Calculated properties

PdAgCuO4 in Imma | GGA-PBEsol | density of states within about 0.4 eV of the Fermi energy: 0.475 states/eV per atom
Fe13Ni in Amm2 | GGA-PBEsol (remark: doubtful) | atomic volume: 10.0 A^3/atom
MnV5B8 in C2, -1.5% biaxial strain in the (100) plane | r²SCAN | density of states within about 0.4 eV of the Fermi energy: 0.353 states/eV per atom | electron spin polarization in an energy window around E_F: 3.69 %
CaSc2O4 (calcium scandate) in Pnma | r²SCAN | cell length a: 9.465 Å | cell length b: 3.147 Å | length of lattice vector c: 11.13 Å | theoretical density: 3.886 g/cc | average nearest-neighbor distance: 2.144 Å | d_min(O–first shell): 2.063 Å [measured: a = 9.453, b = 3.141, c = 11.123 Å (diffraction, on the paper's own axes), density 3.89 g/cm³]
Ag2CuAl2 in C2/m | SOGGA | density of states within about 0.2 eV of the Fermi energy: 0.237 states/eV per atom
SrLa3Mg4 in P4/mmm | r²SCAN | density of states within about 0.4 eV of the Fermi energy: 1.016 states/eV per atom
NbWMn4 in P-3m1 | r²SCAN (remark: doubtful: a missing or small moment may come from starting with too little spin, or none) | formation energy: 0.17 eV atom⁻¹
RbCaF3 in Pm-3m | r²SCAN | theoretical density: 3.418 g/cc | average nearest-neighbor distance: 2.414 Å | cell length a: 4.459 Å | average of the 6 shortest interatomic distances from the Ca site: 2.230 Å [measured: density 3.429 g/cm³ (cubic perovskite, 298 K, X-ray density), a = 4.452 Å]
Cd2FeHgTe4 in Pmm2, +2.25% uniaxial strain along [010] | HISS | atomic volume: 33.8 A^3/atom
NaFeF6 in R-3 | GGA-PBEsol | largest local magnetic moment (spin contribution): 2.299 μ_B
Ga4Bi3N in Pm-3m | PET-OMat-S (machine-learned potential) | atomic volume: 24.5 A^3/atom
Ti2Al2C3 in C2/m | MACE-MPA-0 (machine-learned potential) | Hill shear modulus: 103.7 GPa | Hill Young's modulus E_H: 253.4 GPa | Hill-averaged Poisson ratio: 0.222 | speed of sound (longitudinal, polycrystalline): 8.708 km s⁻¹ | transverse wave speed c_T in a polycrystalline solid: 5.204 km s⁻¹ | Debye temperature from elastic constants: 759.4 K
Cd3SnS3Te in Amm2 | revTPSS | power reflection coefficient at 589 nm: 36.19 % | index of refraction n for 589 nm light: 3.347 | k (589 nm): 1.443 | index of refraction n for 193 nm light: 1.419 | k (193 nm): 1.683
Cr2S3Se in P3m1, +0.5% biaxial strain in the (0001) plane | HSE06+D3(BJ) | calculated E_g: 0.56 eV
Nb3Co2Rh in Cm, at 3 GPa | PET-OMat-S (machine-learned potential) | atomic volume: 14.7 A^3/atom
La3Ru2Sn3 in C2/m | PBEsol+DMFT | long-time d-shell moment in the paramagnet (maximum over sites): 0.060 μ_B | highest instantaneous on-site magnetic moment of the d electrons: 1.476 μ_B | quasi-particle mass in units of the bare band mass: 1.069